{"formula": "orthorhombic Mg3Te2Se", "sg": "Cmc21", "xc": "HSE06", "formation energy [eV per atom]": -1.16}
{"formula": "tetragonal Co2B (dicobalt boride)", "sg": "I4/mcm", "case": "(211) face", "xc": "r2SCAN", "adsorption energy of O by r2SCAN [eV]": -0.59, "adsorption energy of N by r2SCAN [eV]": -0.53, "adsorption energy of N less that of O by r2SCAN [eV]": 0.057}
{"formula": "orthorhombic CaNb15N16", "sg": "Fmm2", "xc": "r2SCAN", "formation energy [eV per atom]": -1.29}
{"formula": "orthorhombic SrRh2B2", "sg": "Fddd", "case": "C interstitial defect", "xc": "r2SCAN", "binding energy of one added C atom [eV]": -1.66, "volume that one added C atom takes up [Å³]": 9.0, "change of the cell's net moment with one C atom added [μB]": 0.00}
{"formula": "cubic V6AlSn", "sg": "Pm-3", "xc": "r2SCAN", "shear modulus [GPa]": 67, "Young's modulus [GPa]": 170}
{"formula": "delta′-dititanium nitride", "case": "(100) face", "xc": "r2SCAN", "surface energy [J/m²]": 2.04}
{"formula": "triclinic Y7ZrSi8O28", "sg": "P1", "xc": "r2SCAN", "volume [Å³ per atom]": 12.8}
{"formula": "hexagonal tungsten monocarbide", "case": "(20-21) face", "xc": "r2SCAN", "surface energy [J/m²]": 3.93, "experiment": "WC (P-6m2): mean surface energy 2.8 J/m²"}
{"formula": "clinopyroxene SrMnGe2O6", "case": "(22-1) face", "xc": "r2SCAN+U", "surface energy [J/m²]": 0.92}
{"formula": "orthorhombic Ag2O3 (disilver trioxide)", "sg": "Fdd2", "xc": "HSEsol", "volume [Å³ per atom]": 12.2, "experiment": "volume 12.36 Å³/atom (diffraction)"}
{"formula": "trigonal Fe2Co3Al", "sg": "P-3m1", "xc": "r2SCAN", "volume [Å³ per atom]": 11.4}
{"formula": "hexagonal SrMg6In4", "sg": "P-6m2", "xc": "PBEsol", "calculated band gap [eV]": 0.00}
{"formula": "Sc2Co3Ge5", "sg": "Cmc21", "case": "dilute Ga solute", "xc": "r2SCAN", "heat of solution of Ga [eV]": -0.08, "heat of solution of Ga at saturation [eV]": 0.11, "change of volume by one atom of Ga [Å³]": 0.1, "excess of the heat at saturation over that from the element [eV]": 0.20}
{"formula": "tetragonal Sc2MoO6", "sg": "P42/mnm", "xc": "HSE06", "net magnetic moment [μB per atom]": 0.00}
{"formula": "tetragonal Mg28CdZn2SnO32", "sg": "I4/mmm", "xc": "a learned potential, harmonic, on a structure that the potential relaxed and DFT didn't", "lowest optical phonon at Γ (negative if imaginary) by a learned potential [cm⁻¹]": 103, "highest phonon at Γ without the LO shift by a learned potential [cm⁻¹]": 717, "lowest phonon among the waves that double the cell (negative if imaginary) by a learned potential [cm⁻¹]": 85, "most imaginary phonon (negative, or 0 if there is none) by a learned potential [cm⁻¹]": 0, "top of the phonon spectrum by a learned potential [cm⁻¹]": 763, "mean phonon frequency by a learned potential [cm⁻¹]": 372}
{"formula": "tetragonal LiSn3Te4", "sg": "I4/mmm", "xc": "r2SCAN+rVV10", "bulk modulus [GPa]": 45}
{"formula": "monoclinic NiC2O4 (nickel(II) oxalate)", "sg": "P21/c", "xc": "r2SCAN+rVV10", "shear modulus [GPa]": 52, "Young's modulus [GPa]": 128}
{"formula": "Ca3Ag3In8", "sg": "Immm", "case": "(013) surface", "xc": "r2SCAN", "surface energy [J/m²]": 0.76}
{"formula": "Sc3VO6", "sg": "R-3", "case": "ion: H, by: interstitial, directions: 1", "xc": "a learned potential (on structures that it relaxed and DFT didn't)", "migration barrier for interstitial H along the easiest path, by a learned potential [eV]": 0.756}
{"formula": "cubic double perovskite Sr2CrTaO6", "xc": "HSE06", "volume [Å³ per atom]": 12.2}
{"formula": "PrNb2Ir2", "sg": "I4/mmm", "case": "compare: mixture", "xc": "PBEsol against the same mixture relaxed again", "energy in PBEsol above the mixture of its competing phases [meV per atom]": 17}
{"formula": "triclinic Bi3Nb12ReO36", "sg": "P1", "case": "(10-1) face", "xc": "r2SCAN", "remark": "may be polar", "surface energy [J/m²]": 0.88}
{"formula": "beta-tin(II) diphosphate", "xc": "r2SCAN", "bulk modulus [GPa]": 17}
{"formula": "gamma-InSe", "sg": "R3m", "xc": "r2SCAN+rVV10", "shear modulus [GPa]": 16, "Young's modulus [GPa]": 40}
{"formula": "tetragonal SrCu2O2", "sg": "I41/amd", "xc": "r2SCAN+rVV10", "depth of the self-trapped hole's level [eV]": 0.42, "hole self-trapping energy [eV]": 0.057}
{"formula": "rhombohedral BiGaO3", "sg": "R3c", "xc": "the study of doping limits (r2SCAN, against HSE06's band edges)", "n-type doping limit below the conduction-band bottom [eV]": 1.45, "p-type doping limit above the valence-band top [eV]": 1.02}
{"formula": "monoclinic Y5Ge3C", "sg": "C2/m", "case": "spin polarization neglected", "xc": "r2SCAN", "formation energy [eV per atom]": -0.86}
{"formula": "rhombohedral Ti5Si2C3", "sg": "R-3m", "case": "(10-11) face", "xc": "r2SCAN", "surface energy [J/m²]": 2.33}
{"formula": "rhombohedral Na2AgGdBr6", "sg": "R-3", "case": "(10-11) face", "xc": "the study of adsorption in HSE06+D4 (starting from r2SCAN+rVV10's structures)", "adsorption energy of CO by HSE06+D4 [eV]": -0.347}
{"formula": "monoclinic In10SnS14", "sg": "Pm", "xc": "r2SCAN", "volume [Å³ per atom]": 23.8}
{"formula": "orthorhombic Ba2La2Se5", "sg": "Cmce", "case": "neutral vacant La site", "xc": "r2SCAN", "change of the net moment by a vacancy [μB]": 1}
{"formula": "dhcp lanthanum metal", "sg": "P63/mmc", "case": "(10-13) face", "xc": "r2SCAN", "remark": "perhaps lowered by a distortion", "surface energy [J/m²]": 0.79}